First-principles data

At the optB88-vdW level, C10H9N3 in P-1 (pressurized to 1 GPa) shows a harmonic mean of the directional hole effective masses of 2.980 m_e.

At the HSE03 level, Pb2TiO4 in I4/mmm shows a theoretical minimum vertical band gap of 2.462 eV.

According to DFT (PBEsol), Al2In2NPAs2 in C2 has a DOS near EF (about ±0.4 eV) of 0.076 states/eV per atom and a total-energy difference E − E(ordered Pmm2) of -37.55 meV per atom.

According to DFT (PBEsol), CoSn4 in P4/nbm (+0.5% biaxial strain in the (001) plane) has a theoretical VBM–CBM gap of 0.00 eV.

At the HSE06+D3(BJ) level, C12H12Cl4AuN2 in P-1 (pressurized to 2 GPa) shows a DOS near EF (about ±0.4 eV) of 0.080 states/eV per atom.

At the rVV10 level, C18H14O2S2 in P-1 (at 1 GPa) shows a theoretical minimum vertical band gap of 0.996 eV.

At the r2SCAN+SOC level, Nb5W4Co in P4/mmm (+3% biaxial strain in the (100) plane, other dimensions held) (remark: not the ground state; doubtful) shows a DOS near EF (about ±0.2 eV) of 0.732 states/eV per atom.

According to HSE06 hybrid DFT, BaMnNiAs2 in I-4m2 (spins up-up-down) has a net magnetization of 0.20 Bohr magnetons per atom.

At the HSE06 hybrid DFT level, InB3P4 in Cm shows a theoretical VBM–CBM gap of 0.00 eV.

According to r2SCAN meta-GGA, Ti5Pt4NiGe5 in R3m (at 3 GPa) has a theoretical minimum vertical band gap of 1.347 eV.

At the PET-OMat-S (machine-learned potential) level, Pt3Cu3Al2 in Pmmm shows a bulk modulus of 177 GPa.

According to r2SCAN+rVV10, Ta2VSiC4 in P3m1 (remark: doubtful: it includes the strain energy of another functional's geometry) has a ΔEf of -0.07 eV per atom.

In the lab, unstrained Cu2MnGeS4 (Pmn21) shows a band gap of 1.9 eV. According to rVV10, Cu2MnGeS4 in I-42m (-1% (001) biaxial strain) has a theoretical VBM–CBM gap of 0.00 eV.

At the MACE-MPA-0 (machine-learned potential) level, Pd6NiAg in P4/mmm shows a stiffness matrix element C44 of 73.88 GPa, a Poisson's ratio (Voigt–Reuss–Hill average) of 0.350, a polycrystalline P-wave velocity of 4.295 km s⁻¹, a polycrystalline shear wave velocity of 2.064 km s⁻¹ and a Debye temperature (elastic) of 278.5 K.

According to r2SCAN meta-GGA, BaAu2P2 in I4/mmm (on the lattice of BaCu2P2) has a ⟨dNN⟩ of 2.663 Å and an average distance from the Au site to its 4 nearest neighbors of 2.534 Å.

At the optB88-vdW level, UFeGa5 in P4/mmm (uniaxial strain ε = +3% along [110]) shows a DOS near EF (about ±0.2 eV) of 1.056 states/eV per atom and a maximum local spin moment of 0.000 Bohr magnetons.

At the r2SCAN meta-GGA level, ordered Sr0.5Ca0.5FeO2 in I4/mmm shows a net magnetization of 0.91 Bohr magnetons per atom.

At the r2SCAN-L level, BaMnOsO6 in P312 (-4.5% biaxial strain in the (0001) plane, other dimensions held) shows a net magnetization of 0.56 Bohr magnetons per atom.

At the TM level, MnO4 in P2/m (moments aligned ferromagnetically) (remark: doubtful: it includes the strain energy of another functional's geometry) shows a ΔEf of -0.81 eV per atom.

At the PET-OMat-S (machine-learned potential) level, NiAgPt5 in R3m shows a volume per atom of 15.3 Å³ per atom.

At the MACE-MPA-0 (machine-learned potential) level, AgAlSnO4 in I-4 shows a ΔEf of -1.76 eV per atom.

At the rev-vdW-DF2+SOC level, Mn2NiAl3 in P4/mmm shows a DOS near EF (about ±0.2 eV) of 0.539 states/eV per atom, a maximum local spin moment of 2.329 Bohr magnetons and a highest atom-resolved orbital moment mL in absolute value of 0.026 Bohr magnetons.

Measurements on CaSiN2 (Pbca) find a volume of 12.11 Å³/atom (150 K, diffraction). According to HSE12, CaSiN2 in I-42d has a volume per atom of 11.9 Å³ per atom.

When GdScO3 (Pnma) is measured, the volume is 12.47 Å³/atom (diffraction). According to MACE-MPA-0 (machine-learned potential), GdScO3 in P63/mmc has a volume per atom of 14.2 Å³ per atom.

At the DFT (PBEsol) level, Fe2In3 in P-3m1 (-1% (0001) biaxial strain) shows a lattice constant a of 4.390 Å, a unit-cell edge length c of 5.368 Å, a crystallographic density Dx of 8.454 g/cm^3, a ⟨dNN⟩ of 2.574 Å, a minimum first-shell coordination distance d_min of In of 2.569 Å and a maximum first-shell In–neighbour separation r_max of 3.236 Å.

According to PET-OMat-S (machine-learned potential), Ca2Rh in Pnma has a volume per atom of 25.6 Å³ per atom.

According to DFT-LDA, Bi2TeO6 in Cmce (at 3 GPa) has a theoretical minimum vertical band gap of 1.537 eV.

At the BEEF-vdW level, SnSb4Se7 in P-3m1 shows a theoretical minimum vertical band gap of 0.397 eV.

At the DFT (PBEsol) level, orthorhombic PbCl2 (+0.75% shear, axes [010] and [100]) (remark: doubtful) shows an effective mass of electrons of 0.59 m_e.

At the DFT (PBEsol) level, Co2Pt in P-3m1 (+2% (0001) biaxial strain) shows a relative change in the (0001) interplanar spacing of -1.347 %.

At the r2SCAN meta-GGA level, a sheet of ScSb3Se4Te2 (+3% uniaxial strain in its plane, at right angles to a shortest lattice vector) shows an effective mass of electrons of 0.21 m_e.

As measured, MnCoGe (P63/mmc) has an ordered moment of 2.4 μB (hexagonal Ni2In-type, for Mn, NMR). At the HSE06 hybrid DFT level, MnCoGe in P63/mmc shows a DOS near EF (about ±0.2 eV) of 0.224 states/eV per atom, a near-EF spin polarization of -4.87 % and a maximum local spin moment of 3.680 Bohr magnetons.